Computed values

## tetragonal CrPd4 [I4/m]
MVS results
remark: not the ground state
net spin moment: 0.73 μB per atom

## Ir3Co4 [I4/mmm]
PBEsol results
remark: doubtful: it relaxed to a cell whose proportions differ from the given one's by over 8%
net spin moment: 0.87 μB per atom

## tetragonal Co4PdAl5(101) surface [P4/mmm], thickness t = 8.3 Å
HSE06 results
net spin moment: 0.49 μB per atom

## CoPtNi4 [Cmmm]
r2SCAN results
net spin moment: 0.91 μB per atom

## triclinic ZnVO3 [P-1]
MS1 results
net spin moment: 0.20 μB per atom

## cubic YNp3H8 [Pm-3m]
r2SCAN results
remark: doubtful: the cells may be in different spin or electronic states, so their differences needn't come from the stated change
net spin moment: 1.15 μB per atom

## FeNi5 [Cmmm], (010) surface, 5.2 Å film
r2SCAN results
net spin moment: 1.17 μB per atom

## Co3PtNi2, (100) film, about 11 Å thick (on the ordered crystal's own axes), with Cu for the outermost Ni
r2SCAN results
net spin moment: 1.14 μB per atom

## monoclinic Ni2Ge3O8(100) surface [C2/m], thickness t = 4.7 Å
LDA results
net spin moment: 0.31 μB per atom

## monoclinic Rh4NiZn(010) surface [C2/m], thickness t = 3.9 Å
PBEsol results
net spin moment: 0.25 μB per atom

## orthorhombic RuCrO4(010) surface [Cmmm], thickness t = 9.6 Å
r2SCAN results
remark: doubtful
net spin moment: 0.50 μB per atom

## orthorhombic Ir4Co6AgRh [Fmm2]
r2SCAN results
net spin moment: 1.04 μB per atom

## hexagonal MoCo5 [P-62m]
r2SCAN+rVV10 results
remark: doubtful
net spin moment: 1.09 μB per atom

## cubic CePt3B [Pm-3m]
v2-sregTM results
net spin moment: 0.14 μB per atom

## rhombohedral V6Fe7(10-11) surface [R-3m], thickness t = 11.8 Å
r2SCAN+rVV10 results
remark: doubtful
net spin moment: 1.01 μB per atom

## hexagonal HfMn2O3 [P-62c]
PBEsol results
net spin moment: 1.20 μB per atom

## TaTi2O6 [P42/mnm], (001) surface, 13.4 Å film
PBEsol results
net spin moment: 0.08 μB per atom

## FeTaNbO6 [Cm]
PBEsol results
net spin moment: 0.44 μB per atom

## hexagonal ZrCoHg [P-62m]
PBEsol results
remark: doubtful
net spin moment: 0.02 μB per atom

## monoclinic NpSe3 [P2_1/m]
PBEsol+D4 results
net spin moment: 0.75 μB per atom

## NbV4Mn5 [P4/mmm], (110) surface, 6.1 Å film
r2SCAN results
remark: doubtful
net spin moment: 0.41 μB per atom

## orthorhombic Ti4Cu3Ag3 [Amm2]
LDA results
remark: not the ground state
net spin moment: 0.08 μB per atom

## La5CS4, slab model of the (110) surface, t_film ≈ 13 Å, surface ∥ parent {210}_cubic, outermost La → Gd
r2SCAN results
net spin moment: 0.72 μB per atom

## manganese disilicide (MnSi2), slab model of the (001) surface, about 15 Å thick, with germanium in place of the outermost silicon
HSEsol results
net spin moment: 0.56 μB per atom

## orthorhombic CoPt3 [Pmmm]
r2SCAN results
net spin moment: 0.77 μB per atom
experimental value: Co0.25Pt0.75 (Pm-3m): saturation moment per atom = 0.61 μB

## rhombohedral ordered Hf3.5Zr0.5V3Fe3W2 [R3m]
PBEsol results
net spin moment: 0.20 μB per atom

## Hf2WTiO8 [Cmm2]
r2SCAN results
remark: doubtful
net spin moment: 0.17 μB per atom

## orthorhombic ferric arsenate (FeAsO4) [Pmn2_1]
r2SCAN results
remark: not the ground state
net spin moment: 0.83 μB per atom

## cubic ScMnRh2(110) surface [Fm-3m], thickness t = 8.7 Å
r2SCAN results
net spin moment: 1.20 μB per atom

## monoclinic Mo2VSe6 [Cm], free-standing 2D crystal, 1 monolayer
BEEF-vdW results
net spin moment: 0.11 μB per atom

## rhombohedral MgVN2(11-20) surface [R-3m], thickness t = 8.7 Å
SCAN+rVV10 results
net spin moment: 0.25 μB per atom

## GdAu2Si2 [I4/mmm], (100) surface, 8.5 Å film
r2SCAN results
net spin moment: 1.49 μB per atom